| Crystal | Symmetry | Case | Theory | Remark | Result | measured |
|---|---|---|---|---|---|---|
| Ge2WO2F6 | Pc | - | r2SCAN+rVV10 | - | total magnetic moment per atom 0.00 Bohr magnetons per atom | - |
| Fe2O3 | Imm2 | (110) face | r2SCAN | - | E_surf 0.87 J/m² | Fe2O3 (R-3c): mean surface energy 1.357 J/m² |
| polydymite (Ni3S4) | - | - | r2SCAN | - | volume per atom 14.9 A^3/atom | volume 16.05 Å³/atom (diffraction) |
| Ge15TeO32 | C2 | - | r2SCANh | - | computed band gap with SOC 2.24 eV; ρ_calc 6.41 g/cc; E_hull (compound itself excluded from the hull) 89 meV/atom | - |
| RbAgUS3 | Cmcm | - | r2SCAN+rVV10 | the magnetic order is undecided | total magnetic moment per atom 0.33 Bohr magnetons per atom | - |
| W2TiHfC4 | P-3m1 | (01-12) face | r2SCAN | - | E_surf 2.75 J/m² | - |
| BeSr4Sb2Te2 | P42/mmc | - | r2SCAN+rVV10 | - | Wulff-averaged surface energy 0.47 J/m²; Wulff area ratio A_{hkl}/A_total for the dominant form 70 %; flatness of the Wulff polyhedron 1; elongation of the Wulff polyhedron 1.26; formation energy at a particle size of 5 nm -1.248 eV atom⁻¹ | - |
| PtY4Te5 | C2/m | - | r2SCAN+rVV10 | - | total magnetic moment per atom 0.00 Bohr magnetons per atom | - |
| MgGeWN4 | R3 | - | r2SCAN | - | ρ_calc 5.66 g/cc; E_hull (compound itself excluded from the hull) 109 meV/atom; cohesive energy E_c 5.23 eV atom⁻¹ | - |
| B2F4 | P21/c | - | DD-r2SCANH | - | E_g^dir − E_g (DD-r2SCANH) 0.02 eV | - |
| Ni17Pr2 | P63/mmc | - | r2SCAN | 4f moments left out | largest atomic magnetic moment 0.66 μ_B; saturation magnetic polarisation J_s 0.44 T; unsigned degree of spin polarisation at E_F 66 %; energy of the lowest non-ferromagnetic order relative to the ferromagnetic state 19 meV per magnetic atom | - |
| Ta2Hf2Cu3O12 | Pn-3 | - | r2SCAN+U | - | rigidity modulus 107 GPa; tensile modulus 278 GPa | - |
| GeTe2 | I-42d | neutral Ge monovacancy (VGe), Ge-rich | r2SCAN+rVV10 | - | defect formation enthalpy ΔH_f 1.11 eV | - |
| AlInAu2S4 | I-42m | - | r2SCAN+rVV10 | - | volume per atom 22.1 A^3/atom | - |
| TaHfC2 | P63/mmc | - | r2SCAN | - | ρ_calc 13.58 g/cc; cohesive energy E_c 8.24 eV atom⁻¹; density of states at the Fermi level 0.527 per eV per atom | Ta0.5Hf0.5C (alloy, rock salt, Fm-3m): density 13.6 g/cm³ (X-ray diffraction) |
| Mg3YSrLiN4 | Pc | - | PBE0 | - | ΔH_f -0.87 eV atom⁻¹ | - |